First-principles data

- HfTeHBr (space group R3m): vdW-DF3-opt1 harmonic average of the effective mass of holes over crystal directions 0.712 m0
- SrAuBi (space group Cmc21): DFT (r2SCAN) unit-cell parameter a 4.851 Å, cell length b 8.396 Å, lattice parameter c 8.813 Å, mass density 9.133 g/cm3, average nearest-neighbour interatomic distance 3.027 Å, avg. distance from Au to its 3 NNs 2.809 Å
- Zr2In (space group I4/mmm): DFT (PBEsol) elastic stiffness c13 79.88 GPa, elastic stiffness c33 144.7 GPa, elastic stiffness c44 51.19 GPa, intraband plasma frequency ωp (isotropic average) 4.794 eV, bare in-plane plasma frequency ωp,ab 4.995 eV, free-carrier plasma energy in the c direction 4.363 eV
- IrPS (space group P213): PET-OMat-S (machine-learned potential) cell volume per atom 15.4 Å3/atom
- Mg2CdZnO4 (space group I-42m): AM05 elastic stiffness c13 110.0 GPa, elastic stiffness c33 130.2 GPa, elastic stiffness c44 62.95 GPa, νH 0.364, isotropic aggregate VP 6.047 km s⁻¹, shear sound speed (polycrystalline) 2.795 km s⁻¹
- CoMo3 (space group Immm), +1% uniaxial strain along [001]: EAM (force field) cell volume per atom 15.0 Å3/atom
- Sc2Te3 (space group P21/m): DFT (PBEsol) Hill-averaged shear modulus GH 21.04 GPa, Young's modulus E in the Hill approximation 52.50 GPa, νH 0.248, isotropic aggregate VP 3.393 km s⁻¹, shear sound speed (polycrystalline) 1.964 km s⁻¹, Debye temperature ΘD from the average sound velocity 211.8 K
- Heusler ScCo2Sn: DFT (PBEsol) magnetic moment per atom 0.26 μB per atom [expt.: saturation moment per atom 0.255 μB (at 4.2 or 5 K)]
- rutile MoO2 (space group P42/mnm): hybrid DFT (HSE06) (remark: without LO-TO splitting) highest optical phonon frequency at Γ 588 cm⁻¹ [expt.: MoO2 (monoclinic, P21/c): highest zone-centre phonon 740 cm⁻¹ (film, Raman spectroscopy)]
- magnesium metastannate (space group P21/m), -1.6% uniaxial strain along [010]: rigid-ion Morse (force field) total energy per atom referenced to zero strain 2.288 meV/atom, axial stress under uniaxial loading (tensile positive) -3.537 GPa
- Hf3TaAl2C2 (space group P3m1): DFT (r2SCAN) ρph(300 K) in the ab plane 20.82 μΩ·cm, phonon contribution to the c-axis resistivity at room temperature 40.12 μΩ·cm, electron-phonon coupling strength λ 0.339, electron mean free path at room temperature 8.695 nm
- W2MoSi6 (space group Fmmm): DFT (PBEsol) Debye temperature ΘD from the average sound velocity 656.2 K
- WMoIrCo (space group Pmmm), on the lattice of WMoIrPt: DFT (LDA) magnetic moment per atom 0.00 μB per atom
- BaSrBi2O2Se3 (space group Cm): hybrid DFT (HSE06) unit-cell parameter a 13.88 Å, cell length b 4.147 Å, lattice parameter c 9.769 Å, mass density 6.488 g/cm3, average nearest-neighbour interatomic distance 2.460 Å, cell angle beta (conventional cell) 123.9 deg
- SiO2 (space group P21/c), -1.6% biaxial strain in the (001) plane: hybrid DFT (HSE06) calculated bandgap 7.60 eV [expt.: unstrained SiO2 (phase not stated): band gap 8.8 eV (approximate value)]
- Ta2Co (space group I4/mcm), -3% biaxial strain in the (001) plane, other dimensions held: hybrid DFT (HSE06) density of electronic states g(E) within roughly 0.2 eV on either side of the Fermi level 0.588 states/eV per atom, total energy per atom referenced to zero strain 53.78 meV/atom, average of the two in-plane principal stresses (tension taken as positive) -20.16 GPa
- In2Ga2N3Sb (space group R3m), at 8 GPa: SOGGA11 cell volume per atom 16.1 Å3/atom
- Ir2NiSi6 (space group P-3m1), on the lattice of Co2NiSi6: DFT (r2SCAN) density of electronic states g(E) within roughly 0.2 eV on either side of the Fermi level 0.182 states/eV per atom
- Mg2Pt4Pd2B (space group I4/mmm): DFT (LDA) (remark: doubtful: it includes the strain energy of another functional's geometry) E_form -0.65 eV per atom
- SrAuZn2Sn (space group Imm2): N12 density of electronic states g(E) within roughly 0.2 eV on either side of the Fermi level 0.436 states/eV per atom
- Mg2Si2PSbAs2 (space group C2), +3% biaxial strain in the (001) plane: DD-RSH-CAM calculated minimum direct band gap 1.568 eV
- Hf6Sc2In (space group Immm): rev-vdW-DF2 (remark: doubtful: it includes the strain energy of another functional's geometry) mixing energy relative to Sc8In and Hf8In in the I4/mmm structure -2.317 meV/atom
- RbAu2PSe4 (space group I222): rev-vdW-DF2 (remark: without LO-TO splitting) highest optical phonon frequency at Γ 387 cm⁻¹
- β-TaNO, -1% biaxial strain in the (001) plane: vdW-DF2 total energy per atom referenced to zero strain 3.550 meV/atom, average of the two in-plane principal stresses (tension taken as positive) -4.943 GPa